Compound & Space group & Case & experiment & Theory & Remark & Calculated band gap [eV] \\
\hline
LuScS2O6ClF & Pm & - & - & AM05 & - & 3.30 \\
CdHgZn2Te4 & P-4m2 & - & - & HSE06 & - & 1.27 \\
Fe$_2$CoZn & #99 & - & - & HSE06 & - & 0.00 \\
BaPbMgO$_2$Br$_2$ & #8 & - & - & revM06 & - & 5.52 \\
CaPdN & P42/mmc & - & - & r²SCAN & - & 0.00 \\
AgSbS & #31 & constrained to the CuSbS lattice & - & PBEsol+SOC & - & 0.00 \\
CaGa2SiN4 & I-42m & at 6 GPa & - & HSE03 & - & 3.11 \\
CaTeF$_6$ & #225 & - & - & r²SCAN & - & 4.88 \\
Au$_2$Te$_2$S & #12 & - & - & LDA & doubtful: it relaxed to a cell whose proportions differ from the given one's by over 8% & 0.00 \\
YTaAs & #139 & (001)-plane biaxial strain: +0.75% & - & r2SCAN+SOC & - & 0.00 \\
GeSnO4 & P2/c & - & - & HSE06 & - & 3.47 \\
AlSb & #216 & [110], [001] shear strain component = +0.75% & unstrained AlSb (F-43m): band gap 1.68 eV (27 K) & evGW0@r2SCAN & - & 1.95 \\
Zr2SnS6 & C2/m & on the lattice of Zr2TiS6 & - & r²SCAN & - & 0.98 \\
AuAlSe$_2$ & #13 & - & - & GGA-PBEsol & - & 0.48 \\
TaNbPd2 & P4/mmm & - & - & TPSS & - & 0.00 \\
ScAlTa$_2$O$_8$ & #44 & - & - & r2SCAN+D3(BJ) & - & 3.34 \\
NaBiTi$_2$O$_6$ & #44 & - & Bi0.5Na0.5TiO3 (rhombohedral perovskite, R3c): band gap 3.07 eV (powder, UV-vis absorption) & r²SCAN & - & 2.75 \\
MoFe$_3$Si$_2$ & #123 & - & - & vdW-DF-C09 & - & 0.00 \\
Cd$_3$In$_2$GaP$_3$Se$_3$ & #8 & (010)-plane biaxial strain: +1.6% & - & HSE06 & - & 1.21 \\
ZrTiCu & #74 & - & - & r²SCAN & - & 0.00 \\
MgInAlO$_4$ & #160 & uniaxial strain ∥ [0001]: -1% & - & GGA-PBEsol & - & 2.63 \\
CoCuSn8 & C222 & - & - & HISS & - & 0.00 \\
HgZn2S2Te & Imm2 & - & - & HSE06 & - & 0.87 \\
Mg$_3$BN$_3$ & #123 & - & - & mBJ & - & 1.19 \\
InAl3P2As2 & Cmm2 & - & - & r2SCANh & - & 2.12 \\
LaCuGe3 & I4mm & - & - & HSE06 & - & 0.00 \\
V$_6$PtGa & #200 & - & - & r²SCAN & - & 0.00 \\
MnFeGa$_2$ & #225 & constrained to the MnFeAl$_2$ lattice & - & HSE06 & - & 0.00 \\
MgSe & #136 & under biaxial strain of +1.6% in the (100) plane, other dimensions fixed & unstrained MgSe (zinc blende, F-43m): band gap 4.05 eV (300 K) & HSE06 & - & 3.47 \\
Ti3NbCN3 & P4mm & - & - & optB88-vdW & - & 0.00 \\
CsNa$_2$Au$_3$ & #123 & - & - & r²SCAN & - & 0.00 \\
BaYF5 & P4/mmm & -1.5% biaxial strain in the (001) plane & - & HSE06 & - & 8.72 \\